DFT results

| formula | symmetry | case | theory | compression modulus [GPa] | expt. |
|---|---|---|---|---|---|
| MnPt3O8 | C2/m, no. 12 | - | MACE-MPA-0 (machine-learned potential) | 138 | - |
| Au3Na5O4 | I4/mmm, no. 139 | - | MACE-MPA-0 (machine-learned potential) | 53 | - |
| fluorite-type PtAl2 | Fm-3m | on the lattice of PtGa2 | r2SCAN meta-GGA | 133 | - |
| SiGe | Imm2 | on the lattice of SiSn | DFT (PBE) | 16 | - |
| MgCd5S3Se3 | P3m1, no. 156 | - | PET-OMAD-S (machine-learned potential) | 54 | - |
| Ba2ZrSnO6 | P4/mmm | - | MACE-MPA-0+D3(BJ) (machine-learned potential) | 144 | - |
| beta-CoAl | - | - | DFT (PBE) | 179 | bulk modulus = 162 GPa (CsCl type) |
| La4N2Te3 | Pnnm, no. 58 | - | SevenNet-l3i5 (machine-learned potential) | 47 | - |
| CsCl-type YAg | - | - | optB88-vdW | 71 | bulk modulus = 70.1 GPa (single crystal, from measured single-crystal elastic constants) |
| α-Sn | Fd-3m | - | GFN1-xTB (tight binding) | 59 | bulk modulus = 42.5 GPa (semiconducting form) |
| HfO2 | Pa-3 | - | PET-OMAD-S (machine-learned potential) | 242 | HfO2 (PbCl2 type, Pnma): bulk modulus = 340 GPa |
| Pd3Pt3Si2 | Pmmm | - | SevenNet-l3i5 (machine-learned potential) | 201 | - |